Task: estimate the GFN1-xTB (tight binding) result for ordered In0.25Ga0.25Al0.5P in P1, No. 1.
Answer: cell volume per atom 23 Å^3/atom

Task: estimate the LAK result for Zr2CSi in Pmmn, No. 59 (remark: doubtful: it includes the strain energy of another functional's geometry).
Answer: formation enthalpy -0.7 eV per atom

Q: What does DFT-PBEsol give for MoVN2 in P-6m2, No. 187 ((0001) plane strained biaxially by -1%)?
A: The unit-cell edge length a is 2.752 Å, the lattice parameter c is 10.97 Å, the density is 8.072 g/cm³, the average nearest-neighbour interatomic distance is 2.081 Å, the min. N–1NN distance is 2.040 Å and the longest N bond length in the first coordination shell is 2.157 Å.

Q: What does revPBE give for rhombohedral barium metatitanate ((0001) plane strained biaxially by -2%)?
A: The cell volume per atom is 13 Å^3/atom.
Measurements on unstrained BaTiO3 (R3m) find a volume of 12.84 Å³/atom (diffraction).

Q: What does DFT-PBEsol give for ordered Cd0.25Hg0.5Zn0.25S in Amm2, No. 38 ((100) plane strained biaxially by +4.5%)?
A: The elastic strain energy is 28.73 meV atom⁻¹ and the average of the two in-plane principal stresses (tension taken as positive) is 4.329 GPa.

Task: estimate the rigid-ion Morse (force field) result for Zr3GeO8 in Immm, No. 71 ([010] axis strained by +2%, remaining dimensions unchanged).
Answer: elastic strain energy 7.467 meV atom⁻¹ and uniaxial tensile stress (negative in compression) 9.699 GPa

Q: What does PBEsol+D3(BJ) give for MgSeO4 in Cmcm (+3% biaxial strain in the (001) plane)?
A: The calculated band gap is 2.2 eV.

Q: What does PBE+D3(BJ) give for NbW2VS8 in Pmm2, No. 25 (under uniaxial strain of -1% in the [100] direction) (remark: doubtful)?
A: The maximum spin magnetic moment on a single atom is 0.772 μB.